* SbB3P2As2 (P3m1), on the lattice of AlB3P2As2: SevenNet-l3i5 (machine-learned potential) (remark: doubtful: it relaxed to a cell whose proportions differ from the given one's by over 8%; without LO-TO splitting) highest zone-center phonon frequency 748 cm⁻¹
* Au2ZnIn2Se4S (Cm): PET-OMat-S (machine-learned potential) (remark: without LO-TO splitting) highest zone-center phonon frequency 297 cm⁻¹
* NiSe (P42/mmc): HISS volume 18.6 Å³ per atom [expt.: NiSe (P63/mmc): volume = 15.51 Å³/atom (diffraction)]
* Sc2CuAl (P4/mmm): DFT-HSE06 lowest optical phonon at the zone centre (negative if imaginary) 129.5 cm⁻¹
* BaMn2SbAs (I4mm): PBEsol+SOC (remark: not the ground state) net magnetic moment 0.82 μB per atom
* Sr2CuO4 (I4/mmm): DFT-HSE06 (remark: without LO-TO splitting) highest zone-center phonon frequency 533 cm⁻¹
* Na2InGaH4 (Amm2): DFT-r2SCAN lattice constant a 4.578 Å, lattice constant b 4.977 Å, lattice constant c 11.33 Å, density 3.017 g/cm³, mean distance to the nearest neighbour 1.893 Å, shortest distance from Na to its first shell of neighbours 2.402 Å
* Ag2InGaSeTe3 (P1), under 2 GPa pressure: DFT-r2SCAN (remark: without LO-TO splitting) highest zone-center phonon frequency 232 cm⁻¹